Computed values

Task: estimate the MACE-MPA-0 (machine-learned potential) result for CuNi₆Ru [P4/mmm, No. 123].
Answer: frequency of the lowest Γ-point optical mode (negative values denote imaginary frequencies) 131.5 1/cm

Task: estimate the DFT (PBEsol) result for Nb₂MoCr₂N₅ [P1, No. 1].
Answer: electronic density of states near the Fermi level (within about 0.4 eV) 0.463 states/eV per atom, spin polarization P close to the Fermi level 15.46 % and maximum local spin moment 2.058 μ_B

Q: What does MACE-MPA-0 (machine-learned potential) give for Sc₂SbS [R3̄m, No. 166]?
A: The incompressibility is 70 GPa.

Task: estimate the DFT (PBEsol) result for Pt₃Pd₂Co₄Fe [Pmm2, No. 25] (at 15 GPa).
Answer: a-axis lattice constant 2.606 angstrom, lattice parameter b 3.595 angstrom, unit-cell edge length c 13.04 angstrom, crystal density 14.81 g/cc, average nearest-neighbor distance 2.569 angstrom and d_min(Fe–first shell) 2.581 angstrom

Q: What does HSE06 hybrid DFT give for delafossite CuLaO₂ [R3̄m, No. 166] (-3% biaxial strain in the (11-20) plane)?
A: The unit-cell edge length c is 16.52 angstrom, the crystal density is 5.568 g/cc, the average nearest-neighbor distance is 1.930 angstrom, the d_min(Cu–first shell) is 1.779 angstrom, the longest Cu bond length in the first coordination shell is 1.779 angstrom and the strain along the (112̄0) plane normal is 2.747 %.
Experiment gives unstrained CuLaO2 (R-3m) a = 3.83, c = 17.1 Å (diffraction).

Task: estimate the DFT (PBEsol) result for SnCuPd₂ [P4/mmm, No. 123] (at 6 GPa).
Answer: electronic density of states near the Fermi level (within about 0.2 eV) 0.368 states/eV per atom and avg. Fermi velocity vF 7.258 10⁵ m/s

Task: estimate the DFT (PBEsol) result for Pd₆TiY₂ [P6/mmm, No. 191] (on the lattice of Y2TiCu6).
Answer: average nearest-neighbor distance 2.562 angstrom and average Pd-site bond length (11 nearest neighbors) 2.797 angstrom

Q: What does rVV10 give for C₂H₂N₂S [Pnma, No. 62]?
A: The frequency of the lowest Γ-point optical mode (negative values denote imaginary frequencies) is 25.80 1/cm.

Q: What does DFT (PBEsol) give for Zn₃Ge [P6₃/mmc, No. 194]?
A: The formation energy from the elements is 0.15 eV per atom.

Q: What does r2SCAN meta-GGA give for LuGe₃ [Cmcm, No. 63]?
A: The incompressibility is 84 GPa.

Task: estimate the r2SCAN meta-GGA result for AlTi₄C₂S [P6̄m2, No. 187].
Answer: V/N 13.2 Å^3/atom

Task: estimate the DFT (PBEsol) result for AlCuMg₂Te₄ [I4̄2m, No. 121].
Answer: crystal density 4.502 g/cc, average nearest-neighbor distance 2.638 angstrom, a-axis lattice constant 6.178 angstrom, unit-cell edge length c 12.55 angstrom and average Cu-site bond length (4 nearest neighbors) 2.585 angstrom

Task: estimate the B1WC result for SbS2 [C2/m] (started as C2).
Answer: theoretical band gap 1.77 eV

Task: estimate the DFT (PBEsol) result for NbZrGe₂ [P6̄m2, No. 187] (at 5 GPa).
Answer: V/N 18.1 Å^3/atom

Q: What does BLYP+D3(BJ) give for BaP₂O₄H₄ [Ccce, No. 68] (-1% uniaxial strain along [001]) (remark: doubtful: it relaxed to a cell whose proportions differ from the given one's by over 8%)?
A: The hole effective mass mh* harmonically averaged over directions is 1.364 m₀, the E_strain is 0.244 meV/atom and the σ (uniaxial, tension positive) is -0.605 GPa.

Task: estimate the DFT (PBEsol) result for PbSe [Pm-3m].
Answer: V/N 25.5 Å^3/atom
Experimentally, PbSe (Fm-3m) has a volume of 28.45 Å³/atom (120 K, diffraction).

Q: What does PET-OMat-S (machine-learned potential) give for NiZrSi [P6̄2m, No. 189]?
A: The elastic constant C44 is 115.9 GPa, the VRH Poisson's ratio is 0.304, the polycrystalline P-wave velocity is 6.072 km/s, the polycrystalline shear wave velocity is 3.222 km/s and the Debye temperature from elastic constants is 434.1 K.

Q: What does r2SCAN+D3(BJ) give for Mo3NbSe8 [P-6m2]?
A: The a-axis lattice constant is 3.346 angstrom, the unit-cell edge length c is 25.68 angstrom, the crystal density is 6.753 g/cc and the average nearest-neighbor distance is 2.544 angstrom.

Task: estimate the r2SCAN meta-GGA result for CoIr₂Zr₄ [R3̄m, No. 166].
Answer: electronic density of states near the Fermi level (within about 0.2 eV) 0.518 states/eV per atom, spin polarization P close to the Fermi level 29.58 % and maximum local spin moment 1.504 μ_B

Q: What does CAM-B3LYP give for ordered Cd₀.₆₂₅Hg₀.₃₇₅S₀.₈₇₅Te₀.₁₂₅ [Cm, No. 8]?
A: The theoretical band gap is 3.69 eV.

Q: What does r2SCAN meta-GGA give for SnIn₂ZnSb₄ [Amm2, No. 38]?
A: The reflectance at 589 nm is 37.63 %, the index of refraction n for 589 nm light is 3.679, the optical extinction coefficient at a wavelength of 589 nm is 1.305, the index of refraction n for 193 nm light is 0.788 and the optical extinction coefficient at a wavelength of 193 nm is 2.067.

Task: estimate the vdW-DF result for Zn₃SSeTe [Imm2, No. 44] (+3% uniaxial strain along [010], other dimensions held).
Answer: conduction-band effective mass 0.12 m₀

Q: What does HSE06 hybrid DFT give for Y5ScNi2Zn4 [C2/m]?
A: The electronic density of states near the Fermi level (within about 0.4 eV) is 0.525 states/eV per atom.

Q: What does DFT (PBEsol) give for Mo₅Mn₄Ti [P4/mmm, No. 123]?
A: The polycrystalline shear wave velocity is 2.260 km/s and the Debye temperature from elastic constants is 320.6 K.